Computed values

compound, symmetry, case, theory, remark, result, expt.
KInS₂, No. 160, -, TPSSh, -, theoretical smallest direct gap 2.966 eV, -
Mg2SnO4, C2/m, -, WC, -, theoretical smallest direct gap 2.712 eV, -
BiGaSO6, P312, -, r²SCAN, -, theoretical smallest direct gap 2.892 eV, -
RbMgTlF₄, No. 107, -2.4% biaxial strain in the (001) plane, PBE0+SOC, -, theoretical smallest direct gap 5.600 eV, -
Te, R-3, at 1.5 GPa, TASK, -, theoretical smallest direct gap 1.120 eV, "Te (trigonal, P3121) at ambient pressure: band gap 0.32 eV (quoted from earlier literature)"
Ag2ZnSiSSe3, Cm, -, HSE, -, theoretical smallest direct gap 1.635 eV, -
GaN, No. 160, on the lattice of AlN, PBE0+SOC, -, theoretical smallest direct gap 4.424 eV, "unstrained GaN (hexagonal, P63mc): band gap 3.4 eV"
GaAs, P42/mnm, +1.2% biaxial strain in the (001) plane, r²SCAN, -, theoretical smallest direct gap 0.936 eV, "unstrained GaAs (sphalerite, F-43m): band gap 1.43 eV (at Γ)"
Ge₂N₂O, No. 139, -, HSE, doubtful, theoretical smallest direct gap 1.738 eV, -
CaAg₂SiTe₄, No. 121, -, PBEsol0, -, theoretical smallest direct gap 2.572 eV, -
BaFBr, No. 62, -, DD-r2SCANH, -, theoretical smallest direct gap 7.969 eV, BaFBr (P4/nmm): band gap 8.3 eV (excitation spectrum threshold)
HfSH2, R-3m, -, LDA, -, theoretical smallest direct gap 0.736 eV, -
BaPbTi₂O₆, No. 25, -, N12, -, theoretical smallest direct gap 2.272 eV, -
Cu₄Hg₂SiGeS₈, No. 6, -, HSE, -, theoretical smallest direct gap 1.468 eV, -
CsRbOsO4, I-4, -, HISS+SOC, -, theoretical smallest direct gap 3.396 eV; shear modulus (Hill average) 3.45 GPa; Young's modulus (Hill average) 9.62 GPa; elastic constant C11 28.26 GPa; elastic constant C12 11.80 GPa; elastic constant C13 10.82 GPa, -
KLaSn₂O₆, No. 44, -, r2SCAN+D3(BJ), -, theoretical smallest direct gap 2.658 eV, -
CdPbP2, I-42d, -, HISS, -, theoretical smallest direct gap 0.365 eV, -
RbNaZn₂Sb₂, No. 164, -, AM05, -, theoretical smallest direct gap 0.551 eV, -
LuScTa₂O₈, No. 119, -, M06-SX, -, theoretical smallest direct gap 6.279 eV, -
BaHBrCl, No. 6, -, optB88-vdW, -, theoretical smallest direct gap 5.064 eV, -
MgLaAgP₂, No. 156, on the lattice of MgLaAuP2, HSE, -, theoretical smallest direct gap 2.028 eV, -
CdZn₃S₃Te, No. 8, "+3% uniaxial strain along [100], other dimensions held", r²SCAN, -, theoretical smallest direct gap 0.576 eV, -
KBaAs, No. 216, -, N12-SX, -, theoretical smallest direct gap 2.012 eV, -
CoAsS₄, No. 12, -, r²SCAN, -, theoretical smallest direct gap 0.859 eV, -